Calculated properties

tetragonal CsSn₂Br₅ (I4/mcm) by r2SCAN -> volume 35.9 Å³/atom; vs measured: volume 34.36 Å³/atom (diffraction)
orthorhombic BaCaCdAs₂ (Cmc2₁) by MACE-MPA-0 (machine-learned potential) -> volume 29.0 Å³/atom
monoclinic Sn₂SbTeSe₃ (C2) by SevenNet-0 (machine-learned potential) -> volume 31.2 Å³/atom
marshite (copper(I) iodide) by SevenNet-0 (machine-learned potential) -> volume 27.7 Å³/atom; vs measured: volume 29.08 Å³/atom (diffraction)
V4CuNi3 (Fmm2) by PBEsol -> volume 11.6 Å³/atom
rhombohedral tantalum diselenide (TaSe₂) (R3̄m) by rVV10 -> volume 23.2 Å³/atom; vs measured: TaSe2 (P63/mmc): volume 21.75 Å³/atom (diffraction)
HgZn2SSe2 (Imm2) by r2SCAN -> volume 23.7 Å³/atom
monoclinic Au₂HgSiSTeSe₂ (Cm) by PBEsol -> volume 24.7 Å³/atom
orthorhombic Zn₈S₃O₂SeTe₂ (Pmm2) by r2SCAN -> volume 19.8 Å³/atom
YScCu2O4 (P-3m1) by r²SCAN+rVV10 -> volume 13.9 Å³/atom
orthorhombic silver gallium sulfide (AgGaS₂) (Pna2₁) by HSE06 -> volume 21.9 Å³/atom; vs measured: AgGaS2 (I-42d): volume 21.30 Å³/atom (diffraction)
Na2AgCl3 (Fmmm) by MACE-MPA-0 (machine-learned potential) -> volume 22.8 Å³/atom
tetragonal Ni₁₀AlGaAs₂ (I4/mmm) by MACE-MPA-0 (machine-learned potential) -> volume 12.3 Å³/atom
PdPtSi (P4/nmm) by SOGGA -> volume 14.6 Å³/atom
CuCdAlTe3 (Cm) by r²SCAN+D3(BJ)-ATM -> volume 29.4 Å³/atom
monoclinic Zr₈N₂O₃ (C2/m) by MACE-MPA-0 (machine-learned potential) -> volume 15.0 Å³/atom
tetragonal MgLa₂P₂ (P4/mbm) by PBEsol -> volume 23.4 Å³/atom
tetragonal BaCoSi (P4/nmm) by MACE-MPA-0 (machine-learned potential) -> volume 27.4 Å³/atom
Li4SiGeS6 (Cm) by LDA -> volume 18.6 Å³/atom
triclinic RuCoNi₃Ag₃ (P1) by PBEsol -> volume 13.2 Å³/atom
tetragonal IrNi₃CuAl₅ (P4mm) by r²SCAN+rVV10 -> volume 12.2 Å³/atom
orthorhombic TaNi₂Te₂ (Pnma) by r²SCAN+rVV10 -> volume 19.8 Å³/atom; vs measured: volume 19.68 Å³/atom (diffraction)
rhombohedral GaAl₃P₃Bi (R3m) by LDA -> volume 22.4 Å³/atom
rhombohedral Nb₂W₅ (R3̄m) by r²SCAN+SOC -> volume 16.4 Å³/atom
monoclinic Na₄Y₂ScInSe₈ (C2/m) by r2SCAN -> volume 24.6 Å³/atom
monoclinic Sn₂Ge₃SiC₂ (Pm) by r2SCAN -> volume 19.7 Å³/atom
monoclinic Nb₅Rh (P2/m) by HSE06 -> volume 17.0 Å³/atom
monoclinic Pb₂Cd₂Sn₄Te₃S₅ (Cm) by PET-OMat-S (machine-learned potential) -> volume 28.8 Å³/atom
monoclinic Rb₂NaIrBr₆ (C2/m) by PBEsol -> volume 32.8 Å³/atom
K2TeI4 (I4/mmm) by PET-MAD-S 1.6 (machine-learned potential) -> volume 44.5 Å³/atom
hexagonal MgCdCu₃Si (P6₃mc) by MACE-MPA-0 (machine-learned potential) -> volume 14.7 Å³/atom
monoclinic Sc₂RuIrZn₂ (Pm) by r2SCAN -> volume 15.9 Å³/atom